HSE06@PBE predicts that zinc-blende ZnS has a theoretical maximum bandgap in the neighbourhood of the Fermi energy of 3.140 eV and a theoretical HOMO-LUMO gap of 3.140 eV. In experiments on ZnS (F-43m), the band gap is 3.8 eV (zincblende, direct).
PBEsol+U gives a 2D sheet of W₂MoS₄Se₂ an E_vac − E_CBM of 4.0 eV.
DFT (r2SCAN) predicts that InGaAlP₃(11-20) (P3m1) (8.0 Å thin film) has a valence band maximum below the vacuum level of 5.7 eV.
DFT (PBEsol) gives a neutral N vacancy (site 3 of 3) in Ti3Hf2C2N3 (R3m) (40-atom cell, from the pure elements) (remark: doubtful) an E_f of 3.1 eV.
DFT (r2SCAN) gives the (110) surface of zinc-blende GaSb (F-43m) (8.6 Å film) an E_vac − E_CBM of 4.0 eV. Experimentally, it has an electron affinity of 4.06 eV (single crystal, (110) face, photoelectric threshold minus gap).
DFT (PBE) predicts that GdPt₃(111) (Pm-3m) (11.8 Å thin film) has a magnetic moment of 1.8 μ_B/atom.
r²SCAN+D3(BJ) gives a 2D sheet of ordered W₀.₅Mo₀.₅SSe (Pm) (layer number N = 1) a cleavage energy Ecl of 0.4 J/m².
DFT (PBE) gives tetragonal MoB an average volume per atom of 10 Å³ per atom. In the lab, it shows a volume of 10.23 Å³/atom (diffraction).
DFT (PBEsol) gives a (110) film of RuIr (about 8 Å thick ({100} on the underlying cubic axes), with Ag for the outermost Ir) a theoretical band gap of 0.0 eV.
DFT (PBE) predicts that ordered Sn₀.₂₅Ge₀.₇₅F₂ (C2) has a K0 of 7 GPa.
DFT (PBE) gives ordered Ge₀.₅Si₀.₅O₂(100) (Pmn2₁) (8.3 Å thin film) (remark: doubtful: it includes the strain energy of another functional's geometry) a surface energy σ of 1.9 J/m².
DFT (r2SCAN) predicts that orthorhombic PtSi(010) (3.6 Å thin film) (remark: doubtful: it includes the strain energy of another functional's geometry) has a surface energy σ of 1.2 J/m².
PBE+D3(BJ) predicts that a 2D sheet of ordered GaTe₀.₅Se₀.₅ (R3m) (layer number N = 1) (remark: doubtful) has a valence band maximum below the vacuum level of 5.1 eV.
DFT (PBEsol) gives RhNiAl₂(110) (P4/mmm) (6.2 Å thin film) a density of states N(E) averaged over approximately EF ± 0.2 eV of 0.481 states/eV per atom.
PW91 gives InGaNAs(11-20) (R3m) (7.4 Å thin film) an E_vac − E_CBM of 4.5 eV.
vdW-DF2 gives monoclinic Ga₂O₃(100) (11.9 Å thin film) an E_vac − E_CBM of 5.3 eV. Experiment gives the (100) surface of Ga2O3 (C2/m) an electron affinity of 4 eV (single crystal, (100) face, photoemission spectroscopy).